First-principles data

TiHfCN (space group P3m1)
functional: DFT-PBEsol
c13: 117.8 GPa
c33: 552.5 GPa
c44: 114.0 GPa
Drude plasma energy ħω_p averaged over directions: 4.362 eV
free-carrier plasma energy in the ab plane: 3.639 eV
Drude plasma energy ħω_p along the c axis: 5.530 eV

TiTaCN (space group P4/mmm)
functional: DFT-PBEsol
c13: 132.3 GPa
c33: 715.7 GPa
c44: 172.2 GPa
Drude plasma energy ħω_p averaged over directions: 7.604 eV
free-carrier plasma energy in the ab plane: 7.652 eV
Drude plasma energy ħω_p along the c axis: 7.505 eV

Pt2CuAl (space group P3m1)
functional: DFT-PBEsol
c13: 132.1 GPa
c33: 361.8 GPa
c44: 58.97 GPa
Drude plasma energy ħω_p averaged over directions: 5.605 eV
free-carrier plasma energy in the ab plane: 6.417 eV
Drude plasma energy ħω_p along the c axis: 3.451 eV

TiWC (space group P3m1)
functional: DFT-PBEsol
c13: 134.1 GPa
c33: 485.4 GPa
c44: 103.6 GPa
Drude plasma energy ħω_p averaged over directions: 1.719 eV
free-carrier plasma energy in the ab plane: 1.604 eV
Drude plasma energy ħω_p along the c axis: 1.928 eV

ScSe (space group P63/mmc), on the lattice of ScTe
functional: DFT-r2SCAN
c13: 22.64 GPa
c33: 70.47 GPa
c44: 27.88 GPa
ν (Hill average): 0.159
polycrystalline longitudinal sound velocity: 3.862 km s⁻¹
transverse elastic wave velocity in the polycrystal: 2.460 km s⁻¹

Mo2AsP (space group P-6m2)
functional: DFT-r2SCAN
c13: 150.4 GPa
c33: 458.9 GPa
c44: 165.6 GPa
ν (Hill average): 0.245
polycrystalline longitudinal sound velocity: 6.899 km s⁻¹
transverse elastic wave velocity in the polycrystal: 4.010 km s⁻¹

CsSnAs (space group P63mc)
functional: DFT-PBEsol
c13: 15.93 GPa
c33: 44.52 GPa
c44: 17.88 GPa
ν (Hill average): 0.250
polycrystalline longitudinal sound velocity: 3.045 km s⁻¹
transverse elastic wave velocity in the polycrystal: 1.757 km s⁻¹

TiVC (space group R3m)
functional: DFT-PBEsol
c13: 122.5 GPa
c33: 260.1 GPa
c44: 19.75 GPa
Drude plasma energy ħω_p averaged over directions: 4.286 eV
free-carrier plasma energy in the ab plane: 4.138 eV
Drude plasma energy ħω_p along the c axis: 4.568 eV

rutile SnO2, under 1.5 GPa pressure
functional: DFT-PBEsol
c13: 149.3 GPa
c33: 411.6 GPa
c44: 90.32 GPa
ν (Hill average): 0.307
experimental value: SnO2 (P42/mnm) at ambient pressure: C33 = 449.6 GPa (single crystal), C44 = 103.1 GPa (single crystal, 300 K), Poisson's ratio = 0.29 (single crystal, Voigt-Reuss-Hill average of ultrasonic elastic constants); SnO2 (cassiterite (rutile structure), P42/mnm) at ambient pressure: C13 = 155.5 GPa (298 K)

Cd3HgS4 (space group P-4m2)
functional: DFT-PBEsol
c13: 55.16 GPa
c33: 72.99 GPa
c44: 25.58 GPa
ν (Hill average): 0.373
polycrystalline longitudinal sound velocity: 3.901 km s⁻¹
transverse elastic wave velocity in the polycrystal: 1.758 km s⁻¹

wurtzite ZnO, under biaxial strain of +3.6% in the (0001) plane
functional: DFT-PBEsol
c13: 95.39 GPa
c33: 145.1 GPa
c44: 41.89 GPa
strain-induced change in total energy: 17.90 meV/atom
average in-plane stress (tensile positive): 7.042 GPa
ν (Hill average): 0.352
experimental value: unstrained ZnO (P63mc): C33 = 211 GPa; unstrained ZnO (hexagonal, P63mc): C44 = 42.5 GPa (single crystal, 293 K); unstrained ZnO (wurtzite, P63mc): Poisson's ratio = 0.35 (single crystal, average computed from measured stiffnesses); unstrained ZnO (zincite, P63mc): C13 = 104 GPa (single crystal, 298 K)

InAl2PAs2 (space group I-4m2)
functional: DFT-PBEsol
c13: 54.76 GPa
c33: 99.73 GPa
c44: 45.99 GPa
ν (Hill average): 0.284
calculated Vickers hardness (empirical relation): 5.393 GPa
polycrystalline longitudinal sound velocity: 5.381 km s⁻¹

Ru3Cu (space group P-6m2)
functional: DFT-PBEsol
c13: 158.8 GPa
c33: 467.4 GPa
c44: 97.83 GPa
Drude plasma energy ħω_p averaged over directions: 6.653 eV
free-carrier plasma energy in the ab plane: 7.260 eV
Drude plasma energy ħω_p along the c axis: 5.232 eV

NiRhAl2 (space group P4/mmm)
functional: DFT-PBE
c13: 149.0 GPa
c33: 227.5 GPa
c44: 112.2 GPa
ν (Hill average): 0.308
polycrystalline longitudinal sound velocity: 6.330 km s⁻¹
transverse elastic wave velocity in the polycrystal: 3.334 km s⁻¹

WIr2Al (space group P4/mmm)
functional: DFT-r2SCAN
c13: 202.4 GPa
c33: 441.7 GPa
c44: 205.8 GPa
Drude plasma energy ħω_p averaged over directions: 5.872 eV
free-carrier plasma energy in the ab plane: 5.867 eV
Drude plasma energy ħω_p along the c axis: 5.881 eV

Zn3STe2 (space group I-4m2)
functional: DFT-PBEsol
c13: 46.05 GPa
c33: 77.88 GPa
c44: 34.65 GPa
ν (Hill average): 0.301
polycrystalline longitudinal sound velocity: 4.150 km s⁻¹
transverse elastic wave velocity in the polycrystal: 2.212 km s⁻¹

LiISe3 (space group P63)
functional: DFT-PBEsol
c13: -1.01 GPa
c33: 23.22 GPa
c44: 1.18 GPa
ν (Hill average): 0.295

Ru2Ge3 (space group I4/mmm)
functional: DFT-r2SCAN
c13: 107.6 GPa
c33: 276.2 GPa
c44: 57.45 GPa
maximum local spin moment: 0.620 μB
ν (Hill average): 0.318
polycrystalline longitudinal sound velocity: 5.253 km s⁻¹

α-Zr (space group P63/mmc)
functional: DFT-PBE
c13: 66.10 GPa
c33: 165.5 GPa
c44: 26.08 GPa
ν (Hill average): 0.340
polycrystalline longitudinal sound velocity: 4.628 km s⁻¹
transverse elastic wave velocity in the polycrystal: 2.279 km s⁻¹
experimental value: C13 = 65.3 GPa (single crystal, ultrasonic), C33 = 173 GPa, C44 = 32 GPa (single crystal, ultrasonic), Poisson's ratio = 0.33 (hcp, polycrystal, 97.6% purity, textured), longitudinal speed of sound = 4650 m/s (hexagonal, 298 K), transverse speed of sound = 2.3 km/s

HfWC (space group P3m1)
functional: DFT-PBEsol
c13: 141.0 GPa
c33: 470.5 GPa
c44: 103.7 GPa
Drude plasma energy ħω_p averaged over directions: 1.613 eV
free-carrier plasma energy in the ab plane: 1.577 eV
Drude plasma energy ħω_p along the c axis: 1.684 eV

LuYO3 (space group P3m1)
functional: DFT-PBEsol
c13: 104.8 GPa
c33: 187.5 GPa
c44: 86.93 GPa
ν (Hill average): 0.360
polycrystalline longitudinal sound velocity: 5.234 km s⁻¹
transverse elastic wave velocity in the polycrystal: 2.446 km s⁻¹

ZrHfCN (space group P4/mmm)
functional: DFT-PBEsol
c13: 104.3 GPa
c33: 584.2 GPa
c44: 172.5 GPa
Drude plasma energy ħω_p averaged over directions: 6.236 eV
free-carrier plasma energy in the ab plane: 6.098 eV
Drude plasma energy ħω_p along the c axis: 6.501 eV

TiS (space group P-6m2)
functional: DFT-PBEsol
c13: 101.1 GPa
c33: 353.5 GPa
c44: 160.4 GPa
ν (Hill average): 0.211
polycrystalline longitudinal sound velocity: 8.127 km s⁻¹
transverse elastic wave velocity in the polycrystal: 4.920 km s⁻¹

MoAl2 (space group P6/mmm)
functional: DFT-PBEsol
c13: 79.80 GPa
c33: 380.3 GPa
c44: 63.54 GPa
Drude plasma energy ħω_p averaged over directions: 4.990 eV
free-carrier plasma energy in the ab plane: 4.890 eV
Drude plasma energy ħω_p along the c axis: 5.185 eV